Th<sub>2</sub>SiN<sub>4</sub> (space group Fddd); r2SCAN, of the electrons alone, at long wavelengths; real part of the refractive index 2.634; birefringence Δn 0.020
V<sub>2</sub>O<sub>5</sub> (space group P4/n); r2SCAN, of the electrons alone, at long wavelengths; real part of the refractive index 2.319; birefringence Δn 0.511 [expt.: V2O5 (Pmmn): refractive index = 2.42]
K<sub>2</sub>NaAlF<sub>6</sub> (space group Fm-3m); r2SCAN, of the electrons alone, at long wavelengths; real part of the refractive index 1.395; birefringence Δn 0.000 [expt.: refractive index = 1.376 (at 589 nm)]
LiCdBO<sub>3</sub> (space group P-6); r2SCAN, of the electrons alone, at long wavelengths; real part of the refractive index 1.774; birefringence Δn 0.071
LiMgBO<sub>3</sub> (space group P6<sub>3</sub>/m); r2SCAN, of the electrons alone, at long wavelengths; real part of the refractive index 1.632; birefringence Δn 0.037
KNa<sub>2</sub>Ag<sub>3</sub>P<sub>2</sub> (space group R-3m); r2SCAN, of the electrons alone, at long wavelengths; real part of the refractive index 3.015; birefringence Δn 0.726
Li<sub>2</sub>ZrN<sub>2</sub> (space group P-3m1); r2SCAN, of the electrons alone; real part of the refractive index 2.610; birefringence Δn 0.548
NaNbBr<sub>3</sub>Cl<sub>5</sub> (space group P1); r2SCAN, of the electrons alone, at long wavelengths; real part of the refractive index 2.006; birefringence Δn 0.460
BiO(HCO<sub>2</sub>) (space group P2<sub>1</sub>/m); r2SCAN, of the electrons alone, at long wavelengths; real part of the refractive index 2.014; birefringence Δn 0.246
TlHCO<sub>2</sub> (space group Pnna); r2SCAN, of the electrons alone, at long wavelengths; real part of the refractive index 1.813; birefringence Δn 0.067
LiF (space group P4/mmm); r2SCAN, of the electrons alone, at long wavelengths; real part of the refractive index 1.263; birefringence Δn 0.022 [expt.: LiF (Fm-3m): refractive index = 1.392 (at 632.8 nm)]
CsTaF<sub>6</sub> (space group R-3); r2SCAN, of the electrons alone, at long wavelengths; real part of the refractive index 1.462; birefringence Δn 0.019
Na<sub>3</sub>Pb<sub>2</sub>Cl<sub>7</sub> (space group Cm); PBEsol, of the electrons alone, at long wavelengths; real part of the refractive index 1.904; birefringence Δn 0.171
NaAgSe (space group P4/nmm); r2SCAN, of the electrons alone, at long wavelengths; real part of the refractive index 2.631; birefringence Δn 0.229
Th<sub>3</sub>O<sub>4</sub>Br<sub>4</sub> (space group C2/m); r2SCAN, of the electrons alone, at long wavelengths; real part of the refractive index 1.909; birefringence Δn 0.104
Li<sub>4</sub>HfTe<sub>2</sub>I<sub>4</sub> (space group P2/m); r2SCAN, of the electrons alone; real part of the refractive index 2.448; birefringence Δn 0.687
Tl<sub>2</sub>CaO<sub>4</sub> (space group Cmcm); r2SCAN, of the electrons alone, at long wavelengths; real part of the refractive index 2.454; birefringence Δn 0.042
K2SnAs2S6 (space group P-3); r2SCAN, of the electrons alone; real part of the refractive index 2.365; birefringence Δn 0.647
NaCaVO4 (space group Cmcm); r2SCAN, of the electrons alone, at long wavelengths; real part of the refractive index 1.774; birefringence Δn 0.027
LiBi2SbO6 (space group R3); PBEsol, of the electrons alone, at long wavelengths; real part of the refractive index 2.373; birefringence Δn 0.074
Ag<sub>2</sub>PbBr<sub>4</sub> (space group I4/mmm); r2SCAN, of the electrons alone; real part of the refractive index 2.296; birefringence Δn 0.152
Rb<sub>2</sub>CuScBr<sub>6</sub> (space group Fm-3m); r2SCAN, of the electrons alone; real part of the refractive index 2.010; birefringence Δn 0.000
KLaS<sub>2</sub> (space group R-3m); r2SCAN, of the electrons alone, at long wavelengths; real part of the refractive index 2.085; birefringence Δn 0.263
Be<sub>2</sub>SiS<sub>4</sub> (space group I-42m); r2SCAN, of the electrons alone; real part of the refractive index 2.272; birefringence Δn 0.049
Cs<sub>4</sub>Pb<sub>3</sub>F<sub>10</sub> (space group Pc); r2SCAN, of the electrons alone, at long wavelengths; real part of the refractive index 1.628; birefringence Δn 0.019
hexagonal delafossite CuScO<sub>2</sub>; r2SCAN, of the electrons alone, at long wavelengths; real part of the refractive index 2.346; birefringence Δn 0.189
TlBiSe<sub>2</sub> (space group R-3m); r2SCAN, of the electrons alone; real part of the refractive index 3.960; birefringence Δn 0.143
Na2BaUOS4 (space group Pm); r2SCAN, of the electrons alone, at long wavelengths; real part of the refractive index 2.476; birefringence Δn 0.375
Sc<sub>2</sub>Se<sub>3</sub> (space group R-3m); r2SCAN, of the electrons alone, at long wavelengths; real part of the refractive index 2.719; birefringence Δn 0.622
MgPH (space group C2); r2SCAN, of the electrons alone, at long wavelengths; real part of the refractive index 2.299; birefringence Δn 0.062
CsAsF<sub>4</sub> (space group P2<sub>1</sub>); r2SCAN, of the electrons alone, at long wavelengths; real part of the refractive index 1.468; birefringence Δn 0.062
KBaTiTaO<sub>6</sub> (space group R3m); r2SCAN, of the electrons alone; real part of the refractive index 2.264; birefringence Δn 0.057